DFT results

At the DFT-LDA level, rhombohedral InGa3Al2N6 (space group R3) shows a directionally averaged hole effective mass (harmonic mean) of 0.503 m₀.
At the PET-OMat-S (machine-learned potential) level, rutile cobalt difluoride shows an atomic volume of 12.1 Å3/atom. Experimentally, CoF2 (P42/mnm) has a volume of 11.69 Å³/atom (diffraction).
At the DFT (PBEsol) level, monoclinic CuMn2BiSe4 (space group Cm) (+2% uniaxial strain along [010], other dimensions held) shows a ⟨dNN⟩ of 2.470 angstrom, a minimum distance from Cu to its nearest neighbors of 2.415 angstrom and a d_max from Cu to its first coordination shell of 2.442 angstrom.
According to DFT (PBE), rhombohedral HfZr2V2N5 (space group R-3m) (remark: doubtful: it includes the strain energy of another functional's geometry) has a ΔHf of -1.39 eV per atom.
At the PBE+D3(BJ) level, trigonal Sn3SSe5 (space group P3m1) (-2% biaxial strain in the (0001) plane) shows an atomic volume of 24.6 Å3/atom.
At the r2SCAN meta-GGA level, orthorhombic HfSnTe4 (space group Imma) shows a ρ_calc of 6.689 g/cc, a ⟨dNN⟩ of 2.907 angstrom, a cell parameter a of 7.966 angstrom, a cell parameter along the b axis of 8.336 angstrom, a cell parameter along the c axis of 12.08 angstrom and a mean bond length between the Te site and its 3 nearest neighbours of 2.944 angstrom.
At the HSE06 hybrid DFT level, orthorhombic ordered W0.75Mo0.25S2 (space group Pmm2) shows a calculated minimum direct band gap of 1.997 eV. When W0.75Mo0.25S2 (alloy, P63/mmc) is measured, the band gap is 2.27 eV (1 layer, 300 K, scanning tunnelling spectroscopy).
According to revTPSS, alpha-zirconium (space group P63/mmc) has an average DOS within approximately ±0.2 eV of the Fermi level of 0.991 states/eV per atom and an average electron speed at the Fermi level of 3.360 10⁵ m/s.
At the DFT (PBE) level, orthorhombic ordered Ge0.5Si0.5O2 (space group Cmmm) shows a calculated minimum direct band gap of 2.696 eV.
According to SCAN, Sn4Ge2Se3Te3 (space group P2/m) (at 4 GPa) has a calculated band gap Eg of 0.00 eV.
At the DFT (PBEsol) level, orthorhombic KAgAlF5 (space group Pmmm) (+3.38% shear strain between [001] and [100]) shows an E_strain of 0.722 meV per atom and a shear stress σs of 0.459 GPa.
At the PBE+D3(BJ) level, orthorhombic CaMg3H8 (space group Immm) (at 6 GPa) shows an atomic volume of 9.9 Å3/atom.
At the PBE+D3(BJ) level, hexagonal BiVS4 (space group P-6m2) (spins alternating (0001) planes) shows a total magnetic moment per atom of 0.00 μ_B/atom.
At the DFT (PBEsol) level, rhombohedral NaMoO2 (space group R-3m) (-0.75% biaxial strain in the (11-20) plane) shows a calculated band gap Eg of 0.00 eV.
According to DFT (PBE), a sheet of Li3AlGa2S6 (remark: doubtful: it includes the strain energy of another functional's geometry) has a ΔHf of -0.91 eV per atom.
According to DFT (PBE), alpha′-Ag3In (space group Pm-3m) (remark: doubtful) has an average electron speed at the Fermi level of 12.65 10⁵ m/s.
At the AM05 level, orthorhombic Ag3Cu3Sn2 (space group Pmm2) shows an average DOS within approximately ±0.2 eV of the Fermi level of 0.272 states/eV per atom.
At the DFT (PBE) level, monoclinic ordered Sn0.5Si0.5O2 (space group P21) (+1.5% uniaxial strain along [001]) shows an atomic volume of 18.6 Å3/atom.
At the SevenNet-0 (machine-learned potential) level, trigonal ordered Mg0.125Hg0.875O (space group P3m1) shows a lowest zone-center optical phonon frequency (negative if imaginary) of 11.00 cm-1.
At the DFT (PBEsol) level, rhombohedral Li4AgInSn2 (space group R-3m) shows a ρ_calc of 5.729 g/cc, a ⟨dNN⟩ of 2.782 angstrom, a cell parameter a of 4.639 angstrom, a cell parameter along the c axis of 22.76 angstrom and a mean bond length between the Sn site and its 14 nearest neighbours of 3.031 angstrom.
At the WC level, orthorhombic Sr3HfNb2O9 (space group Cmmm) (at 2 GPa) shows a calculated band gap Eg of 0.00 eV.
According to Stillinger-Weber (force field), tetragonal ordered HgS0.5Te0.5 (space group P-4m2) (on the lattice of Cd2STe) has a bulk modulus K of 51 GPa.
According to DFT (PBE), SnTiO3 (space group Amm2) (at 5 GPa) has a directionally averaged hole effective mass (harmonic mean) of 0.423 m₀.
At the DFT (PBE) level, Sn4Hf3GeN8 (space group Pm) (+1% biaxial strain in the (100) plane, other dimensions held) shows a directionally averaged hole effective mass (harmonic mean) of 0.645 m₀.
According to DFT (PBEsol), an ultrathin sheet of Sn2ZrPtS4Se4 has an electron affinity χ of 5.29 eV.
According to DFT (PBEsol), pyrochlore Lu2Zr2O7 (space group Fd-3m) (remark: without LO-TO splitting) has a maximum zone-center phonon frequency (no LO-TO splitting) of 774 cm-1.
At the DFT (PBEsol) level, trigonal ordered Al0.5In0.5CuO2 (space group P-3m1) shows an atomic volume of 11.8 Å3/atom.
According to r2SCAN meta-GGA, rhombohedral chromium(III) borate (CrBO3) (space group R-3c) has an atomic volume of 8.7 Å3/atom. Measurements on it find a volume of 8.59 Å³/atom (diffraction).
At the PBE0@PBE level, a sheet of GePH6F (remark: doubtful) shows an ionization potential (IP) of 8.62 eV.
At the DFT (PBE) level, orthorhombic scandium niobate (ScNbO4) (space group Cmmm) (-1.5% uniaxial strain along [010]) shows an atomic volume of 12.0 Å3/atom.
According to PBE+U+D3(BJ), trigonal copper gallium oxide (CuGaO2) (space group P3m1) has a calculated band gap Eg of 0.00 eV. As measured, CuGaO2 (phase not stated) has an optical gap of 3.6 eV (direct absorption edge, at F and L points).
At the GLLB-SC level, trigonal MgZn5S4Te2 (space group P3m1) (+4.5% biaxial strain in the (0001) plane) shows a CBM effective mass of 0.19 m₀.